Computed values

compound, symmetry, case, method, remark, result, measured
tetragonal Mg₂Ba₂Sb₂O, #139, -, r2SCAN meta-GGA, -, density 5.072 g/cm³; mean distance to the nearest neighbour 2.672 Å; lattice constant a 4.696 Å; lattice constant c 17.31 Å; mean distance from the Mg site to its 2 nearest neighbours 2.348 Å, -
trigonal ScGe₂BiTe₅, #156, "ε_biax = -3% in the (0001) plane, all other strains zero", evGW0@r2SCAN, -, computed band gap 0.76 eV, -
rhombohedral Cu₃KS₂, #166, -, DFT-LDA, -, density of states within about 0.2 eV of the Fermi level 0.166 states/eV per atom, -
orthorhombic ordered ZnSn₀.₅Ge₀.₅N₂, #31, -, HSE06 hybrid DFT, -, longest distance from Zn to its first shell of neighbours 2.060 Å, -
orthorhombic Al₃N₂As, #36, biaxially strained by +2.25% in the (001) plane, GLLB-SC, -, hole mass (harmonic mean over directions) 1.089 m_e, -
C4H10Se, P1, -, TM, -, computed band gap 3.60 eV, -
monoclinic ordered SnCd₂Se₁.₅Te₁.₅, #8, -, HSE06 hybrid DFT, -, mean distance from the Sn site to its 4 nearest neighbours 3.007 Å, -
tetragonal GaZnCo₂Pt₂Hf₂, #115, -, r2SCAN meta-GGA, -, density of states within about 0.2 eV of the Fermi level 0.231 states/eV per atom; spin polarisation near the Fermi level 95.07 %; largest spin moment on one atom 1.478 μB, -
tetragonal ordered HgSn₀.₅Ge₀.₅P₂, #82, -, r2SCAN meta-GGA, doubtful: the gap is so narrow that the bands may be inverted, hole mass (harmonic mean over directions) 0.051 m_e, -
Hf6MnAsP, P-6, no spin, r2SCAN-L, -, density of states within about 0.4 eV of the Fermi level 0.833 states/eV per atom, -
MnCo4Pd4, I4/mmm, -, r2SCAN meta-GGA, -, transverse speed of sound in a polycrystal 2.485 km/s; elastic Debye temperature 350.8 K, -
γ-MnS, P63mc, at 1 GPa, PBEsol+DMFT, not the ground state, largest lasting moment of a d shell in the paramagnet 4.428 μB; largest instantaneous moment of a d shell 4.480 μB, -
Zn4SbP3Cl4, Cm, -, rev-vdW-DF2, -, hole mass (harmonic mean over directions) 0.384 m_e, -
orthorhombic arsenious sulfide (As₂S₃), #62, lattice fixed to that of As₂Se₃, rMGGAC, -, computed smallest direct gap 1.487 eV, "unstrained As2S3 (phase not stated): smallest direct gap = 2.8 eV (single crystal, absorption)"
monoclinic ReMnB₈, #10, lattice fixed to that of MnFeB₈, DFT (PBEsol), -, density of states within about 0.2 eV of the Fermi level 0.197 states/eV per atom; spin polarisation near the Fermi level -26.94 %; shear modulus (Hill average) 270.7 GPa; Young's modulus (Hill average) 664.5 GPa; largest spin moment on one atom 0.446 μB; Poisson's ratio (Hill average) 0.227, -
trigonal B₆P₃AsSb₂, #156, -, WC, doubtful: it includes the strain energy of another functional's geometry, energy of formation 0.02 eV/atom, -
GeSi5, P-3m1, -, SCAN, -, computed band gap 0.50 eV, -
Ti4Mo3, Cm, +2% biaxial strain in the (010) plane, SOGGA, -, computed band gap 0.00 eV, -
orthorhombic Ir₄CoY, #65, -, r2SCAN meta-GGA, -, longest distance from Co to its first shell of neighbours 2.556 Å, -
Ca3Cu2O5, Immm, "+1% biaxial strain in the (010) plane, other dimensions held", PET-MAD-S 1.6 (machine-learned potential), -, "energy relative to the unstrained cell 2.096 meV/atom; mean in-plane stress, positive in tension 2.655 GPa", -
orthorhombic AuLaO₂, #58, -, HSE06 hybrid DFT, -, lattice constant a 5.574 Å; lattice constant b 6.451 Å; lattice constant c 3.809 Å; density 8.919 g/cm³; mean distance to the nearest neighbour 2.115 Å; shortest distance from Au to its first shell of neighbours 2.000 Å, -
orthorhombic BiGa₂SbO₈, #71, -, revTPSS, doubtful: it includes the strain energy of another functional's geometry, energy of formation -1.44 eV/atom, -
tetragonal Al₃Cr₄, #139, biaxially strained by -1.6% in the (001) plane, DFT (PBEsol), -, volume 12.4 Å³/atom, -
chalcopyrite zinc tin antimonide, -, -, r2SCAN-L, doubtful: it includes the strain energy of another functional's geometry, energy of formation -0.11 eV/atom, -
monoclinic Pb₂AgAs₃, #9, -, WC, -, density of states within about 0.4 eV of the Fermi level 0.247 states/eV per atom, -
orthorhombic AlCuAu₂Te₄, #39, -, r2SCAN meta-GGA, -, density of states within about 0.4 eV of the Fermi level 0.521 states/eV per atom, -
triclinic C₉H₈INO₂S, #2, 6 GPa, rVV10, doubtful: the cell isn't fully relaxed, computed band gap 2.16 eV, -
rutile magnesium difluoride, #136, biaxially strained by +1% in the (110) plane, CHGNet 0.3.0 (machine-learned potential), -, volume 11.5 Å³/atom, unstrained MgF2 (P42/mnm): volume = 10.88 Å³/atom (diffraction)
hexagonal ordered Sr₁.₅Ca₁.₅As₂Bi, #189, -, MS-B86bl, -, volume 32.6 Å³/atom, -
monoclinic TlH₂N, #11, biaxially strained by +1% in the (001) plane, r2SCAN+rVV10, doubtful: a label or description may not fit the structure that was computed, lattice constant a 5.587 Å; lattice constant c 5.591 Å; density 6.840 g/cm³; strain normal to the (001) plane -0.364 %, -
tetragonal AlKSiO₄, #82, "ε_biax = -1.5% in the (001) plane, all other strains zero", optB88-vdW, -, mean electron mass 0.50 m_e, -
tetragonal Fe₂TeS₆, #136, 20 GPa, AM05, -, net moment 0.26 μB/atom, -